Computed values

CdZnO2 in P3m1 by LDA → formation energy -1.46 eV/atom
Ga2O4Pb in #9, +0.75% biaxial strain parallel to (001) by LDA (remark: doubtful) → me* 0.89 m₀
Tl3AsSe3 (thallium arsenic selenide) in #160, +2% biaxial strain parallel to (10-10) by LDA → calculated minimum direct energy gap 0.310 eV; vs measured: unstrained Tl3AsSe3 (R3m): band gap 1.3 eV
ordered W0.375Mo0.625 in #5, -2.4% biaxial strain parallel to (001) by r2SCAN (remark: doubtful) → energy relative to the unstrained structure 30.54 meV atom⁻¹
GeS2Se2Sn, two-dimensional structure by HSE06 → calculated minimum direct energy gap 1.140 eV
CoF6K2Ni in #123 by PBEsol (remark: doubtful: a missing or small moment may come from starting with too little spin, or none) → lattice parameter a 3.914 angstrom, cell parameter along the c axis 7.988 angstrom, ρ_calc 4.203 g/cm3, average nearest-neighbor distance ⟨dNN⟩ 2.108 angstrom
Co in Fm-3m by r2SCAN → DOS within ~0.2 eV of EF 0.641 states/eV per atom, ⟨vF⟩ 5.477 10⁵ m/s, spin polarisation near the Fermi level -59.98 %, modulus of rigidity (Hill average) 112.5 GPa, polycrystalline Young's modulus (Hill) 287.9 GPa, elastic stiffness coefficient c11 296.2 GPa; vs measured: Young's modulus 199.7 GPa (β (fcc), 298 K), C11 225 GPa (298 K); Co (P63/mmc): shear modulus 76.5 GPa
AlGaInP3 in #8 by GFN1-xTB (tight binding) → mean atomic volume 23.1 Å3/atom